DFT results

Within r2SCAN+rVV10, Na (space group Im-3m) is found to have a G$_{iso}$ of 2.97 GPa, a Young's modulus of a randomly oriented polycrystal of 7.91 GPa, an isotropic Poisson's ratio of 0.332, a c$_{11}$ of 9.0 GPa, a c$_{12}$ of 7.3 GPa and a c$_{13}$ of 7.3 GPa. As measured, it has a shear modulus of 2.53 GPa (bcc, 298 K), a Young's modulus of 6.8 GPa (bcc, 298 K), a Poisson's ratio of 0.34 (bcc, 298 K, annealed), a C11 of 7.6 GPa and a C12 of 6.2 GPa (300 K).
Within optB88-vdW, rock salt YbP is found to have a G$_{iso}$ of 40.6 GPa, a Young's modulus of a randomly oriented polycrystal of 102 GPa, an isotropic Poisson's ratio of 0.256, a c$_{11}$ of 174 GPa, a c$_{12}$ of 17.5 GPa and a c$_{13}$ of 17.5 GPa. When it is measured, the C11 is 270.3 GPa (NaCl structure, single crystal, Brillouin scattering) and the C12 is 150.4 GPa (NaCl structure, single crystal, Brillouin scattering).
forsterite (Mg$_{2}$SiO$_{4}$) (space group Pnma, no. 62) was studied in DFT (r2SCAN), where its G$_{iso}$ equals 85.4 GPa, its Young's modulus of a randomly oriented polycrystal equals 211 GPa, its c$_{11}$ equals 210 GPa, its c$_{12}$ equals 74.6 GPa, its c$_{13}$ equals 70.3 GPa and its c$_{33}$ equals 340 GPa. Measurements on Mg2SiO4 (Pnma) find a shear modulus of 81.7 GPa (ultrasonic) and a Young's modulus of 198 GPa (296 K, from the bulk modulus and Poisson's ratio measured by Chung).
Within DFT (r2SCAN), CoCO3 (space group R-3c) is found to have a G$_{iso}$ of 60.6 GPa, a Young's modulus of a randomly oriented polycrystal of 158 GPa, an isotropic Poisson's ratio of 0.306, a c$_{11}$ of 265 GPa, a c$_{12}$ of 119 GPa and a c$_{13}$ of 85.2 GPa.
Within vdW-DF3-opt2, As1 Ce1 Rh1 (space group Pnma, no. 62) is found to have a G$_{iso}$ of 34.2 GPa, a Young's modulus of a randomly oriented polycrystal of 92.8 GPa, an isotropic Poisson's ratio of 0.356, a c$_{11}$ of 95.2 GPa, a c$_{12}$ of 69.1 GPa and a c$_{13}$ of 86.0 GPa.
post-perovskite CaPtO$_{3}$ was studied in HSEsol, where its G$_{iso}$ equals 87.4 GPa, its Young's modulus of a randomly oriented polycrystal equals 226 GPa, its isotropic Poisson's ratio equals 0.295, its c$_{11}$ equals 416 GPa, its c$_{12}$ equals 108 GPa and its c$_{13}$ equals 73.8 GPa.
AlB2-type ZrB$_{2}$ was studied in B3LYP, where its G$_{iso}$ equals 231 GPa, its Young's modulus of a randomly oriented polycrystal equals 523 GPa, its isotropic Poisson's ratio equals 0.134, its c$_{11}$ equals 565 GPa, its c$_{12}$ equals 60.6 GPa and its c$_{13}$ equals 114 GPa. Measurements on ZrB2 (P6/mmm) find a shear modulus of 220 GPa (ceramic, >95% dense), a Young's modulus of 500 GPa (ceramic, 298 K), a Poisson's ratio of 0.11 (polycrystal), a C11 of 567.8 GPa (single crystal, 300 K), a C12 of 57 GPa (hexagonal) and a C13 of 120.5 GPa (single crystal, 300 K).
B6 Y1 (space group Pm-3m, no. 221) was studied in r2SCAN+D4, where its G$_{iso}$ equals 87.6 GPa, its Young's modulus of a randomly oriented polycrystal equals 227 GPa, its isotropic Poisson's ratio equals 0.293, its c$_{11}$ equals 490 GPa, its c$_{12}$ equals 28.3 GPa and its c$_{13}$ equals 28.3 GPa. Experiment gives it a Young's modulus of 383 GPa.
Within BLYP, Mg2Pb (space group Fm-3m) is found to have a G$_{iso}$ of 21.3 GPa, a Young's modulus of a randomly oriented polycrystal of 51.7 GPa, an isotropic Poisson's ratio of 0.212, a c$_{11}$ of 53.2 GPa, a c$_{12}$ of 18.3 GPa and a c$_{13}$ of 18.3 GPa. Experiment gives Mg2Pb (Fm-3m) a shear modulus of 28.3 GPa, a Young's modulus of 68.2 GPa, a Poisson's ratio of 0.21, a C11 of 71.7 GPa and a C12 of 22.1 GPa.
hübnerite (WMnO4) was studied in optB88-vdW, where its G$_{iso}$ equals 57.7 GPa, its Young's modulus of a randomly oriented polycrystal equals 151 GPa, its isotropic Poisson's ratio equals 0.308, its c$_{11}$ equals 189 GPa, its c$_{12}$ equals 87.2 GPa and its c$_{13}$ equals 101 GPa.
C2 Si1 Ti3 (space group P6$_{3}$/mmc, no. 194) was studied in vdW-DF3-opt2, where its G$_{iso}$ equals 144 GPa, its Young's modulus of a randomly oriented polycrystal equals 346 GPa, its isotropic Poisson's ratio equals 0.199, its c$_{11}$ equals 375 GPa, its c$_{12}$ equals 91.9 GPa and its c$_{13}$ equals 107 GPa. In the lab, it shows a shear modulus of 144 GPa (polycrystal, 298 K, resonant ultrasound spectroscopy), a Young's modulus of 320 GPa (approximate value) and a Poisson's ratio of 0.2 (polycrystal).
Within PBE0, Cd2 O4 Si1 (space group Fddd, no. 70) is found to have a G$_{iso}$ of 45.0 GPa, a Young's modulus of a randomly oriented polycrystal of 120 GPa, an isotropic Poisson's ratio of 0.338, a c$_{11}$ of 180 GPa, a c$_{12}$ of 60.1 GPa and a c$_{13}$ of 136 GPa.
Within optB86b-vdW, matlockite-type BaClF (space group P4/nmm, no. 129) is found to have a G$_{iso}$ of 21.0 GPa, a Young's modulus of a randomly oriented polycrystal of 55.0 GPa, an isotropic Poisson's ratio of 0.307, a c$_{11}$ of 77.0 GPa, a c$_{12}$ of 27.7 GPa and a c$_{13}$ of 37.8 GPa. Experiment gives it a C11 of 71.9 GPa (sound velocities), a C12 of 28.2 GPa (sound velocities) and a C13 of 31.9 GPa (sound velocities).
scheelite-type BaMoO4 (space group I41/a) was studied in DFT (PBEsol), where its G$_{iso}$ equals 25.1 GPa, its Young's modulus of a randomly oriented polycrystal equals 66.4 GPa, its isotropic Poisson's ratio equals 0.325, its c$_{11}$ equals 97.1 GPa, its c$_{12}$ equals 56.9 GPa and its c$_{13}$ equals 45.3 GPa.
Within r2SCANh, fluorite CdF$_{2}$ (space group Fm-3m, no. 225) is found to have a G$_{iso}$ of 35.6 GPa, a Young's modulus of a randomly oriented polycrystal of 96.7 GPa, an isotropic Poisson's ratio of 0.360, a c$_{11}$ of 195 GPa, a c$_{12}$ of 75.2 GPa and a c$_{13}$ of 75.2 GPa. In the lab, it shows a shear modulus of 33 GPa, a Poisson's ratio of 0.36 (fluorite, 295 K, Hill average of single-crystal constants, ultrasonic pulse), a C11 of 184 GPa (cubic) and a C12 of 66.2 GPa (fluorite, single crystal, 295 K).
CuInTe2 (space group I-42d) was studied in r2SCAN+rVV10, where its G$_{iso}$ equals 21.7 GPa, its Young's modulus of a randomly oriented polycrystal equals 57.1 GPa, its isotropic Poisson's ratio equals 0.317, its c$_{11}$ equals 70.1 GPa, its c$_{12}$ equals 43.7 GPa and its c$_{13}$ equals 42.9 GPa. Measurements on CuInTe2 (I-42d) find a Young's modulus of 64 GPa (chalcopyrite, ultrasound) and a Poisson's ratio of 0.313.
β-K$_{2}$SO$_{4}$ was studied in DFT (PBE), where its G$_{iso}$ equals 12.6 GPa, its Young's modulus of a randomly oriented polycrystal equals 32.7 GPa, its isotropic Poisson's ratio equals 0.293, its c$_{11}$ equals 47.0 GPa, its c$_{12}$ equals 17.8 GPa and its c$_{13}$ equals 16.4 GPa. In experiments on it, the shear modulus is 17.4 GPa, the Young's modulus is 44.1 GPa and the Poisson's ratio is 0.27.
strontianite (SrCO$_{3}$) was studied in DFT (PBEsol), where its G$_{iso}$ equals 31.9 GPa, its Young's modulus of a randomly oriented polycrystal equals 81.9 GPa, its isotropic Poisson's ratio equals 0.284, its c$_{11}$ equals 74.6 GPa, its c$_{12}$ equals 33.6 GPa and its c$_{13}$ equals 43.6 GPa. In the lab, SrCO3 (Pnma) shows a shear modulus of 32 GPa (strontianite (aragonite type), single crystal, 298 K, aggregate from single-crystal stiffnesses, Brillouin spectroscopy).
skutterudite CoAs$_{3}$ (space group Im-3, no. 204) was studied in BLYP, where its G$_{iso}$ equals 74.2 GPa, its Young's modulus of a randomly oriented polycrystal equals 176 GPa, its isotropic Poisson's ratio equals 0.185, its c$_{11}$ equals 204 GPa, its c$_{12}$ equals 37.4 GPa and its c$_{13}$ equals 37.4 GPa.
Within rev-vdW-DF2, rock salt ZrN (space group Fm-3m, no. 225) is found to have a G$_{iso}$ of 153 GPa, a Young's modulus of a randomly oriented polycrystal of 385 GPa, an isotropic Poisson's ratio of 0.253, a c$_{11}$ of 561 GPa, a c$_{12}$ of 109 GPa and a c$_{13}$ of 109 GPa. When ZrN (Fm-3m) is measured, the shear modulus is 160 GPa, the Young's modulus is 510 GPa (fcc), the Poisson's ratio is 0.25, the C11 is 471 GPa (rock salt) and the C12 is 88 GPa (rock salt).
Within PBE+D3, MgAgAs-type ErPdSb is found to have a G$_{iso}$ of 49.3 GPa, a Young's modulus of a randomly oriented polycrystal of 127 GPa, an isotropic Poisson's ratio of 0.290, a c$_{11}$ of 160 GPa, a c$_{12}$ of 71.3 GPa and a c$_{13}$ of 71.3 GPa. Experiment gives it a Young's modulus of 123 GPa (half-Heusler, polycrystal, PEM).
Within AM05, fluorite ThO$_{2}$ is found to have a G$_{iso}$ of 94.1 GPa, a Young's modulus of a randomly oriented polycrystal of 244 GPa, an isotropic Poisson's ratio of 0.295, a c$_{11}$ of 367 GPa, a c$_{12}$ of 114 GPa and a c$_{13}$ of 114 GPa. Experiment gives ThO2 (Fm-3m) a shear modulus of 100 GPa (fluorite), a Young's modulus of 241 GPa (ceramic, typical value), a Poisson's ratio of 0.28 (cubic), a C11 of 367 GPa (cubic, single crystal, 298 K) and a C12 of 111.6 GPa (fluorite, single crystal, 300 K, time-domain Brillouin scattering).
zinc blende ZnSe (space group F-43m, no. 216) was studied in DFT-LDA, where its G$_{iso}$ equals 31.1 GPa, its Young's modulus of a randomly oriented polycrystal equals 81.6 GPa, its isotropic Poisson's ratio equals 0.310, its c$_{11}$ equals 97.2 GPa, its c$_{12}$ equals 58.6 GPa and its c$_{13}$ equals 58.6 GPa. When it is measured, the shear modulus is 29.1 GPa, the Young's modulus is 75.4 GPa (polycrystal, ultrasonic pulse-echo overlap), the Poisson's ratio is 0.28 (zinc blende), the C11 is 85.9 GPa (zinc blende) and the C12 is 46.2 GPa.
rutile MnF2 (space group P42/mnm) was studied in vdW-DF-cx, where its G$_{iso}$ equals 27.0 GPa, its Young's modulus of a randomly oriented polycrystal equals 73.6 GPa, its isotropic Poisson's ratio equals 0.362, its c$_{11}$ equals 100 GPa, its c$_{12}$ equals 80.6 GPa and its c$_{13}$ equals 73.1 GPa. Experiment gives MnF2 (P42/mnm) a shear modulus of 29.99 GPa (rutile, 293 K, Hill average of single-crystal constants, pulse ultrasonic), a Poisson's ratio of 0.341 (rutile, 300 K, Hill average of single-crystal constants, pulse ultrasonic), a C11 of 102.4 GPa (rutile, single crystal, 300 K, ultrasonic velocity), a C12 of 79.7 GPa (295 K, average of earlier room-temperature measurements) and a C13 of 70.9 GPa (295 K, average of earlier room-temperature measurements).
pyrite FeS$_{2}$ (space group Pa-3, no. 205) was studied in revPBE, where its G$_{iso}$ equals 130 GPa, its Young's modulus of a randomly oriented polycrystal equals 302 GPa, its isotropic Poisson's ratio equals 0.158, its c$_{11}$ equals 377 GPa, its c$_{12}$ equals 31.7 GPa and its c$_{13}$ equals 31.7 GPa. In experiments on it, the shear modulus is 125.8 GPa (pyrite, isotropic mean value for mineral), the Young's modulus is 286.8 GPa (pyrite, 298 K, average value), the Poisson's ratio is 0.15 (pyrite), the C11 is 381.8 GPa (pyrite, single crystal, 298 K) and the C12 is 32 GPa (single crystal, x-ray thermal diffuse scattering).
K1 Nb1 O3 (space group Pm-3m, no. 221) was studied in revPBE+D3, where its G$_{iso}$ equals 117 GPa, its Young's modulus of a randomly oriented polycrystal equals 289 GPa, its isotropic Poisson's ratio equals 0.230, its c$_{11}$ equals 396 GPa, its c$_{12}$ equals 69.6 GPa and its c$_{13}$ equals 69.6 GPa. In the lab, it shows a C11 of 255 GPa (cubic, high-temperature cubic phase) and a C12 of 80 GPa (cubic perovskite).
diopside (CaMgSi$_{2}$O$_{6}$) was studied in DFT (r2SCAN), where its G$_{iso}$ equals 74.7 GPa, its Young's modulus of a randomly oriented polycrystal equals 185 GPa, its c$_{11}$ equals 218 GPa, its c$_{12}$ equals 75.9 GPa, its c$_{13}$ equals 60.4 GPa and its c$_{33}$ equals 283 GPa. Experiment gives CaMgSi2O6 (C2/c) a shear modulus of 67 GPa (Ca-pyroxene) and a Young's modulus of 165 GPa (diopside, polycrystal, quasi-isotropic average).
B1 H4 Na1 (space group P4$_{2}$/nmc, no. 137) was studied in BLYP, where its G$_{iso}$ equals 7.25 GPa, its Young's modulus of a randomly oriented polycrystal equals 19.0 GPa and its isotropic Poisson's ratio equals 0.312.
Nb$_{4}$AlC$_{3}$ MAX phase was studied in PBE+D3, where its G$_{iso}$ equals 157 GPa, its Young's modulus of a randomly oriented polycrystal equals 385 GPa, its isotropic Poisson's ratio equals 0.222, its c$_{11}$ equals 447 GPa, its c$_{12}$ equals 131 GPa and its c$_{13}$ equals 140 GPa. When it is measured, the shear modulus is 127 GPa, the Young's modulus is 306 GPa (413 MAX phase) and the Poisson's ratio is 0.2 (413 MAX phase).
α-Dy was studied in BLYP, where its G$_{iso}$ equals 22.6 GPa, its Young's modulus of a randomly oriented polycrystal equals 56.7 GPa, its isotropic Poisson's ratio equals 0.255, its c$_{11}$ equals 64.8 GPa, its c$_{12}$ equals 19.4 GPa and its c$_{13}$ equals 26.2 GPa. As measured, Dy (P63/mmc) has a shear modulus of 25.5 GPa (polycrystal, 298 K), a Young's modulus of 61.4 GPa (hcp, 298 K), a Poisson's ratio of 0.247, a C11 of 74.66 GPa (hexagonal, single crystal, 298 K), a C12 of 25.3 GPa (single crystal, 300 K) and a C13 of 21.8 GPa (hexagonal, single crystal, 298 K).
RhAs3 (space group Im-3) was studied in optB88-vdW, where its G$_{iso}$ equals 72.7 GPa, its Young's modulus of a randomly oriented polycrystal equals 180 GPa, its isotropic Poisson's ratio equals 0.238, its c$_{11}$ equals 220 GPa, its c$_{12}$ equals 62.1 GPa and its c$_{13}$ equals 62.1 GPa.
inverse spinel Fe$_{2}$TiO$_{4}$ (space group Imma, no. 74) was studied in optB88-vdW, where its G$_{iso}$ equals 43.2 GPa, its Young's modulus of a randomly oriented polycrystal equals 119 GPa and its isotropic Poisson's ratio equals 0.381.